Calculated properties

- CuAsSe [P-3m1]: PET-MAD-S 1.6 (machine-learned potential) (remark: without LO-TO splitting) highest optical phonon frequency at Γ 248 1/cm
- CdHgZn3S5 [R3m]: HSE06 (remark: without LO-TO splitting) highest optical phonon frequency at Γ 338 1/cm
- Ru2O3 [Immm]: GFN1-xTB (tight binding) (remark: without LO-TO splitting) highest optical phonon frequency at Γ 439 1/cm
- BSe [No. 42]: rev-vdW-DF2 (remark: without LO-TO splitting) highest optical phonon frequency at Γ 989 1/cm
- Ra2ZrSnO6 [No. 225], biaxially strained by +2% in the (001) plane, cell otherwise fixed: r2SCAN (remark: without LO-TO splitting) highest optical phonon frequency at Γ 690 1/cm
- Ru3Cu2Ag [No. 156]: MACE-MPA-0 (machine-learned potential) (remark: without LO-TO splitting) highest optical phonon frequency at Γ 222 1/cm
- Cd4SSe2Te [No. 160], (10-10) plane strained biaxially by -2%: r2SCAN (remark: without LO-TO splitting) highest optical phonon frequency at Γ 279 1/cm
- MgCrCl6 [No. 148]: HSE06 (remark: without LO-TO splitting) highest optical phonon frequency at Γ 321 1/cm
- Zr2CAs [No. 194]: PBEsol (remark: without LO-TO splitting) highest optical phonon frequency at Γ 511 1/cm
- rock-salt AgCl [Fm-3m]: PBEsol (remark: without LO-TO splitting) highest optical phonon frequency at Γ 116 1/cm [experimental value: highest zone-centre phonon 105 cm⁻¹ (290 K, far-infrared reflection)]
- KLiGeF6 [No. 149]: r2SCAN (remark: without LO-TO splitting) highest optical phonon frequency at Γ 614 1/cm
- LiCu3TiTe4 [No. 215]: PBEsol (remark: without LO-TO splitting) highest optical phonon frequency at Γ 339 1/cm
- MgScPtAu [No. 216]: r2SCAN (remark: without LO-TO splitting) highest optical phonon frequency at Γ 269 1/cm
- KLuS2 [No. 166], constrained to the KInS2 lattice: PET-OMAD-S (machine-learned potential) (remark: without LO-TO splitting) highest optical phonon frequency at Γ 241 1/cm [experimental value: unstrained KLuS2 (R-3m): highest zone-centre phonon 287 cm⁻¹ (single crystal, 300 K, Raman)]
- In2GaAlSb4 [I-4]: LDA (remark: without LO-TO splitting) highest optical phonon frequency at Γ 314 1/cm
- Nb5Fe [No. 65]: r2SCAN (remark: without LO-TO splitting) highest optical phonon frequency at Γ 236 1/cm